compound  symmetry  case  theory  mean atomic volume [Å3/atom]  lab value
CdZn2S3  Imm2  -0.5% biaxial strain in the (100) plane  PBE  21.8  -
ordered In0.5Sc0.5N  #115  (001) biaxial strain, ε = +1%  PBEsol  14.9  -
ZrTi3CrN5  #107  -  PBEsol  9.8  -
Er4NiCd  F-43m  -  PBE  24.8  -
Pb2HfTiO6  I4/m  -  PBE  13.3  -
NiPtAsI  P3m1  at 4 GPa  PBE  19.1  -
WIrO5  #38  -  r²SCAN  13.1  -
Ag3Se2  #113  -  r²SCAN  23.0  -
InAuI4  #12  at a pressure of 1 GPa  BLYP+D3  36.2  -
MgZn2-type Fe2Sc  -  spin-unpolarized  PBEsol  12.9  Fe2Sc (Fd-3m): volume 14.53 Å³/atom (diffraction)
WP  P-6m2  -  optB88-vdW  14.8  WP (Pnma): volume 14.39 Å³/atom (diffraction)
ordered Hf0.25Zr0.75S2  #121  -  PBEsol  20.1  -
Ag3Cu3Bi2  Pmm2  -3% biaxial strain in the (001) plane  PET-MAD-S 1.6 (machine-learned potential)  18.4  -
Al3P2N  Cmc21  -  PET-OMAD-S (machine-learned potential)  16.3  -
Pt3Cu  Pmmm  at 5 GPa  MEAM (force field)  14.1  -
Zn2SeTe  P3m1  -  PBE  27.5  -